At the r²SCAN+D3(BJ) level, monoclinic ordered MoS1.2Se0.8 [Cm] shows an a-axis lattice constant of 12.79 Å, a b of 3.224 Å and a cell length c of 14.45 Å. At the r²SCAN level, a Ga_Al center (next to 3 Sb and 1 Se) in orthorhombic Al5 Sb3 Se3 [Pmm2] (1/20 substitution) shows an a-axis lattice constant of 4.163 Å, a b of 12.47 Å, a cell length c of 6.021 Å, an avg. dopant–NN distance (4 neighbors) of 2.586 Å and an atomic volume change ΔΩ/Ω_0 of -0.068 %. At the r²SCAN level, monoclinic Al4 Ga2 P3 Sb3 [Pm] shows an a-axis lattice constant of 7.125 Å, a b of 4.113 Å and a cell length c of 10.08 Å. According to r²SCAN, Co substituting for Cu in NiCu2Sn4 [R-3m] (1 in 8) has an a-axis lattice constant of 4.192 Å, a cell length c of 26.47 Å, an avg. dopant–NN distance (8 neighbors) of 2.640 Å and an atomic volume change ΔΩ/Ω_0 of -1.243 %. When TlCr5S8 (C2/m) is measured, a = 17.767, b = 3.431, c = 8.594 Å (on the paper's own axes). According to r²SCAN, pseudo-hollandite TlCr5S8 (remark: not the ground state) has an a-axis lattice constant of 18.00 Å, a b of 3.485 Å and a cell length c of 8.723 Å. According to r²SCAN, orthorhombic Al1 As2 Ga7 P6 [Cmm2] has an a-axis lattice constant of 7.794 Å, a b of 7.794 Å and a cell length c of 11.00 Å. According to r²SCAN+rVV10, vanadium incorporated on the W sublattice (site 1 of 4) in orthorhombic ordered WSe1.5Te0.5 [Pmm2] (1/8 substitution) has an a-axis lattice constant of 3.370 Å, a b of 13.31 Å, a cell length c of 5.829 Å, an avg. dopant–NN distance (6 neighbors) of 2.496 Å and an atomic volume change ΔΩ/Ω_0 of -0.875 %. Experiment gives Ba3 C3 N3 Rh1 (P63/m) a = 9.233, c = 5.816 Å (293 K, synchrotron powder diffraction). At the r²SCAN level, hexagonal Ba3 C3 N3 Rh1 [P63/m] shows an a-axis lattice constant of 9.270 Å, a cell length c of 5.818 Å, a mass density of 4.548 g/cm³, a mean nearest-neighbor separation of 1.755 Å and a minimum nearest-neighbour distance of 1.226 Å. According to HSE, a F_O center (2-fold site) in tetragonal As2 Hf1 Mn1 O8 [I-4m2] (1/24 substitution) (remark: not the ground state) has an a-axis lattice constant of 6.795 Å, a cell length c of 6.180 Å, an average distance from the impurity site to its closest neighbour of 2.053 Å and an atomic volume change ΔΩ/Ω_0 of 1.537 %. According to r²SCAN, a Ge_C center in tetragonal C1 N3 Zr4 [P4/mmm] (1/4 substitution) has an a-axis lattice constant of 3.302 Å, a cell length c of 9.361 Å, an avg. dopant–NN distance (6 neighbors) of 2.480 Å and an atomic volume change ΔΩ/Ω_0 of 3.587 %. According to r²SCAN, triclinic Ba1 Ga2 Mg3 [P-1] has an a-axis lattice constant of 4.608 Å, a b of 8.610 Å and a cell length c of 8.774 Å. At the r²SCAN+D3(BJ) level, a N_S center in monoclinic Hf1 S2 Se2 Ti1 [C2/m] (1/12 substitution) shows an a-axis lattice constant of 13.38 Å, a b of 3.566 Å, a cell length c of 6.191 Å, an avg. dopant–NN distance (3 neighbors) of 1.997 Å and an atomic volume change ΔΩ/Ω_0 of -1.653 %.